Q: What does r²SCAN give for Hf5N2 [#15]?
A: The mean ε2 of the transitions between bands from 800 to 2500 nm is 34.0, the mean absorption of a small sphere in water from 700 to 1350 nm is 5.8 μm² per μm³ and the mean absorption of a small sphere in water from 400 to 700 nm is 16.9 μm² per μm³.

Task: estimate the r²SCAN result for NiNb2O6 [P42/mnm].
Answer: volume 11.3 Å³/atom
As measured, NiNb2O6 (Pbcn) has a volume of 11.16 Å³/atom (diffraction).

Q: What does r²SCAN give for a (210)-oriented surface of zinc blende GeC?
A: The surface energy is 2.56 J/m2.

Task: estimate the r2SCAN+rVV10 result for Ac3InS6 [Cmc21].
Answer: lattice thermal conductivity in its best direction at 300 K by the Boltzmann equation in r2SCAN 4.19 W/(m K)

Task: estimate the r²SCAN result for Ba2CaTeO6 [Fm-3m].
Answer: density 6.01 g/cm³, energy above competing phases -93 meV/atom and cohesive energy 5.18 eV/atom
When Ba2CaTeO6 (Fm-3m) is measured, the density is 6.04 g/cm³ (perovskite-type, X-ray density).

Q: What does r²SCAN give for Ti3Mg [#194]?
A: The root-mean-square Fermi velocity is 2.95 10⁵ m/s, the plasma frequency along a is 1.45 eV, the plasma frequency along b is 1.45 eV and the plasma frequency along c is 2.55 eV.

Task: estimate the r2SCAN+rVV10 result for cubic TiSrO3.
Answer: net moment 0.00 μB/atom

Task: estimate the r2SCAN+U+rVV10 result for Ti5Fe7O18 [#1].
Answer: energy of formation -2.44 eV/atom

Q: What does r²SCAN give for AgOF [P-1]?
A: The shear modulus is 5 GPa and the Young's modulus is 15 GPa.

Q: What does r²SCAN give for Al2Nb3N [#213]?
A: The density is 6.61 g/cm³, the energy above competing phases is -39 meV/atom, the cohesive energy is 6.01 eV/atom and the states at Fermi level is 0.33 per eV per atom.
In the lab, Al2Nb3N (P4132) shows a density of 6.61 g/cm³ (cubic, X-ray density from lattice parameter).

Task: estimate the r²SCAN result for Sc3Bi2Se [Immm].
Answer: spin polarisation of the current, negative for the minority spin 0.00 %, lowest plasma frequency of any direction 2.79 eV, highest plasma frequency of any direction 3.53 eV, resistivity times mean free path 23.5 10⁻¹⁶ Ω m², resistivity times mean free path, along the best axis 18.8 10⁻¹⁶ Ω m² and resistivity times mean free path, along the worst axis 30.6 10⁻¹⁶ Ω m²

Task: estimate the r2SCAN+U+V (U and V by linear response) result for SnMnNa2S4 [#10] (element: Mn).
Answer: largest moment of an atom by r2SCAN+U+V 4.54 μB